DFT results

In experiments on VS (P63/mmc), the volume is 14.21 Å³/atom (diffraction). r²SCAN predicts that NiAs-type VS [P63/mmc] has a V/N of 13.3 Å^3/atom. revTPSS predicts that Sc2Ni2O7 [Fd-3m] has a calculated energy band gap of 0.77 eV. PET-OMat-S (machine-learned potential) predicts that In3Al2GaN5Sb [Cm] has a bulk modulus B_0 of 68 GPa. PET-OMat-S (machine-learned potential) predicts that MgTi3Ru4 [R-3m] (-1% isotropic strain within the (0001) plane) has a strain-induced change in total energy of 2.501 meV/atom and an average of the two in-plane principal stresses (tension taken as positive) of -2.782 GPa. GGA-PBEsol gives SrCuSeF [P4/nmm] a CBM effective mass of 0.24 m_0. HSE06+D3 gives alpha-O [C2/m] (+1% uniaxial strain along [010]) a longest O bond length in the first coordination shell of 1.209 Å and an average strain perpendicular to the loading direction of -0.297 %. r²SCAN gives In2BiP [P-4m2] a formation energy per atom of -0.14 eV/atom. r²SCAN gives CoNi2Ge [P4/mmm] a density of states within about 0.2 eV of the Fermi energy of 0.449 states/eV per atom, a mean carrier speed at the Fermi energy of 2.223 10⁵ m/s, a spin polarisation of the electronic states near the Fermi level of -58.70 % and a largest local spin magnetic moment μ_spin of 0.972 Bohr magnetons.